Calculated properties

Within rigid-ion Morse (force field), Ge1 O6 Si2 in C222 (biaxially strained by +3% in the (010) plane) is found to have an average volume per atom of 15.3 Å³ per atom. Within r2SCAN, N6 Nb5 Ta1 in P-62m (biaxially strained by -0.8% in the (0001) plane) is found to have a mean density of states in a window of roughly ±0.4 eV centred on E_F of 0.169 states/eV per atom. Cs2SnI6 in Fm-3m was studied in r2SCAN, where its lowest ω_opt(Γ) (< 0 if imaginary) equals 11.99 1/cm. Within PBEsol, Co7 Ir1 in P-6m2 (biaxially strained by -1.5% in the (0001) plane) is found to have a magnetization M of 1.47 μB per atom. Within GLLB-SC, Al1 As1 In3 P3 in P3m1 (+0.75% uniaxial deformation along [0001]) is found to have an average electron effective mass of 0.10 m0. alpha-titanium in P63/mmc (+1.5% uniaxial deformation along [0001]) was studied in GFN1-xTB (tight binding), where its average volume per atom equals 18.4 Å³ per atom. In experiments on unstrained Ti (P63/mmc), the volume is 17.64 Å³/atom (diffraction). Within r2SCAN, EuMn2Sb2 in P3m1 (at 6 GPa) (remark: doubtful) is found to have a mean density of states in a window of roughly ±0.2 eV centred on E_F of 0.409 states/eV per atom and a spin polarization near the Fermi level of 63.86 %. Within HSE06@PBE, an atomically thin sheet of S4 Se2 W3 (both in-plane lattice constants changed by +2.4%) is found to have a theoretical band gap of 1.72 eV. Within r2SCAN, O9 Sn2 Sr3 Zr1 in Cmmm (remark: doubtful) is found to have a theoretical direct band gap of 3.747 eV. Sn2S3Se in Pmc21 (+2% uniaxial strain along [010]) was studied in HSE06@PBE, where its theoretical band gap equals 1.27 eV. Within PBEsol, hcp cadmium (biaxially strained by -4.5% in the (10-10) plane) is found to have a mean density of states in a window of roughly ±0.2 eV centred on E_F of 0.308 states/eV per atom and a direction-averaged in-plane stress σ_ip (positive for tension) of -3.485 GPa. cuprite-type silver oxide was studied in PET-OMAD-S+D3(BJ) (machine-learned potential), where its C11 equals 88.74 GPa, its C12 equals 98.06 GPa and its C44 equals -5.64 GPa. hcp iron in P63/mmc was studied in PBEsol, where its mean density of states in a window of roughly ±0.2 eV centred on E_F equals 1.198 states/eV per atom, its average Fermi velocity equals 3.700 10⁵ m/s, its Voigt–Reuss–Hill shear modulus equals 202.0 GPa, its aggregate Young's modulus Y (VRH) equals 502.2 GPa, its C11 equals 599.6 GPa and its C12 equals 197.2 GPa. Experimentally, Fe (Im-3m) has a Young's modulus of 212 GPa (polycrystal, 293 K, flexural resonance). Experimentally, Fe (α bcc, Im-3m) has a shear modulus of 82 GPa. Li4 O4 W1 in I4/m was studied in PBEsol, where its density ρ equals 4.964 g/cm^3, its mean distance to the closest neighbouring atom equals 1.906 angstrom, its cell parameter a equals 7.681 angstrom, its lattice parameter c equals 3.125 angstrom and its W-site bond length averaged over the 4 nearest neighbours equals 1.922 angstrom. NaLaZr2O6 in P4/mmm (at 2 GPa) was studied in HSE06@PBE, where its theoretical band gap equals 5.01 eV. Eu1 O6 Pb1 Ti2 in I-42m (in the BaEuTi2O6 lattice) was studied in HSE06, where its highest spin magnetic moment among all atomic sites equals 6.710 μ_B. Within PBEsol, Al1 Ga1 Mo6 in Pm-3 is found to have a ΔE_f of -0.22 eV per atom. Within rev-vdW-DF2, Cu2WS2Se2 in P2 (+4.5% uniaxial strain along [010]) (remark: doubtful) is found to have a uniaxial stress (tension positive) of 3.850 GPa. anatase TiO2 in I41/amd (at 8 GPa) was studied in GW (G0W0@PBE), where its theoretical band gap equals 3.50 eV. In the lab, TiO2 (anatase, I41/amd) at ambient pressure shows a band gap of 3.3 eV (approximate value). Within PBE, Au3 In2 Sn3 in Pm (biaxially strained by -2.4% in the (010) plane) is found to have an average volume per atom of 24.8 Å³ per atom. Co2 Fe3 V3 in P-4m2 (biaxially strained by +0.5% in the (001) plane) was studied in PBEsol, where its cell parameter a equals 4.031 angstrom, its lattice parameter c equals 5.612 angstrom, its density ρ equals 7.980 g/cm^3, its mean distance to the closest neighbouring atom equals 2.435 angstrom, its shortest Fe–neighbor distance in the first coordination shell equals 2.425 angstrom and its d_max from Fe to its first coordination shell equals 2.467 angstrom. disilicon dinitride oxide (Si2N2O) in Cmc21 (under uniaxial strain of +2.4% in the [100] direction, other dimensions fixed) was studied in PET-MAD-S 1.6+D3(BJ) (machine-learned potential), where its energy difference ΔE with respect to the unstrained lattice equals 6.436 meV per atom and its uniaxial stress (tension positive) equals 7.373 GPa. Mo2 S1 Se3 in P-3m1 was studied in PBE+D3(BJ), where its m_h* (harmonic average over directions) equals 0.935 m0. Within HSE06@PBE, Li2 O6 P1 Ta1 in R3 is found to have a theoretical direct band gap of 5.731 eV. 1T-HfSe2 in P-3m1 was studied in LDA, where its Voigt–Reuss–Hill shear modulus equals 33.40 GPa, its aggregate Young's modulus Y (VRH) equals 81.04 GPa, its C11 equals 132.0 GPa, its C12 equals 28.46 GPa, its C13 equals 15.75 GPa and its C33 equals 66.47 GPa. Within LDA, Zn2InGa3O8 in R-3m is found to have an average electron effective mass of 0.23 m0. Within HSE06@PBE, Sr2HfSnO6 in C2/m is found to have a theoretical direct band gap of 6.035 eV. Within PBEsol, WC-type tungsten mononitride (+1.2% uniaxial deformation along [1-100]) is found to have an average volume per atom of 10.2 Å³ per atom. As measured, unstrained WN (P-6m2) has a volume of 10.23 Å³/atom (diffraction). Co2 Ni1 Pt1 Si4 in Pm (biaxially strained by -1% in the (001) plane) was studied in PBEsol, where its average volume per atom equals 12.3 Å³ per atom. Within Tersoff (force field), hexagonal-diamond germanium in P63/mmc (+1.6% uniaxial deformation along [11-20]) is found to have an energy difference ΔE with respect to the unstrained lattice of 2.630 meV per atom and a uniaxial stress (tension positive) of 2.296 GPa. Within r2SCAN, thorium germanate (ThGeO4) in I41/amd (-1% uniaxial deformation along [100]) (remark: without LO-TO splitting) is found to have an ω_max(Γ) of 834 1/cm. α-SnO in P4/nmm (-2.25% biaxial strain in the (001) plane) was studied in PBE+D3(BJ), where its average volume per atom equals 17.0 Å³ per atom. Measurements on unstrained SnO (P4/nmm) find a volume of 17.46 Å³/atom (diffraction).